Calculated properties

a (0 1 0)-oriented MoTiZnO₆ surface (Cm) (3.7 Å film) was studied in CHGNet 0.3.0 (machine-learned potential), where its surface formation energy equals 0.31 J m⁻². A neutral Se vacancy (site 3 of 3) in La3CuGeSe7 (P63) (24-atom cell) was studied in HSE (remark: doubtful: the step to a band edge, which was taken from another method's bands, may not hold here), where its theoretical maximum gap around the Fermi energy equals 2.063 eV and its theoretical gap between the highest occupied and lowest unoccupied levels equals 2.063 eV. When undoped La3CuGeSe7 (hexagonal, P63) is measured, the band gap is 2.0 eV (approximate value). Within GGA-PBEsol, awaruite (Ni₃Fe) is found to have an a of 3.487 Å, a density ρ of 9.087 g/cm3, an avg. NN distance rNN of 2.465 Å and a shortest interatomic distance of 2.465 Å. When it is measured, a = 3.545 Å (diffraction). Within DFT-LDA, a two-dimensional structure of niobium disulfide (NbS₂) (P6₃/mmc) (2 layers) is found to have a vacuum work function of 6.35 eV. Within MACE-MPA-0 (machine-learned potential), La₂TeSO₂ (Aem2) is found to have a transverse wave speed cT in a polycrystalline solid of 2.247 km s⁻¹ and a Debye characteristic temperature from elastic data of 270.1 K. A neutral Li interstitial in InGaAl2O6 (R3) (40-atom cell, from the pure elements) was studied in GGA-PBEsol, where its defect formation energy equals 0.86 eV. a (1 1 0)-oriented monoclinic Cr₃Se₄ surface (C2/m) (7.0 Å film) was studied in GGA-PBE, where its vacuum work function equals 4.84 eV. A neutral silicon vacancy defect (Vac_Si) (site 14 of 15) in GeSi₁₅ (Cm) (48-atom cell) was studied in GGA-PBEsol (remark: doubtful), where its total spin magnetic moment of the cell equals 0.250 Bohr magnetons and its largest atomic spin magnetic moment equals 0.055 Bohr magnetons. a (1 0 0)-oriented Fe₄Cr surface (C2/m) (11.4 Å film) was studied in GGA-PBE (remark: doubtful), where its density of states N(E) averaged over approximately EF ± 0.2 eV equals 0.833 states/eV per atom, its spin polarization near EF equals 7.89 % and its largest atomic spin magnetic moment equals 2.643 Bohr magnetons. Within GGA-PBEsol, a (1 0 0)-oriented Rh2O3(II)-type indium oxide surface (4.0 Å film) is found to have a conduction band minimum below the vacuum level of 5.12 eV. In the lab, In2O3 (Ia-3) shows an electron affinity of 4.5 eV. Within GGA-PBE, HfZrCN (R3m) is found to have an a of 3.272 Å, a c-axis lattice parameter of 16.05 Å, a density ρ of 9.899 g/cm3, an avg. NN distance rNN of 2.303 Å and a shortest interatomic distance of 2.292 Å. Within MACE-MPA-0 (machine-learned potential), a neutral O interstitial in GeSi4C (P3m1) (24-atom cell, from the pure elements) is found to have a defect formation energy of -2.33 eV. SnHfGeSi₃N₈ (Pm) was studied in vdW-DF (remark: doubtful: it includes the strain energy of another functional's geometry), where its E_f equals -0.64 eV per atom. Within PET-OMAD-S (machine-learned potential), LuSc3Au4Sn4 (P-43m) is found to have a V/N of 22.4 A^3/atom. Within GGA-PBE, a neutral K vacancy in KPt2Se3 (R-3m) (24-atom cell) is found to have a largest atomic spin magnetic moment of 0.057 Bohr magnetons. Tin-site gallium (Ga_Sn) in SnSi₃ (P3m1) (1 in 9) was studied in r²SCAN, where its energy of substitution equals -0.41 eV.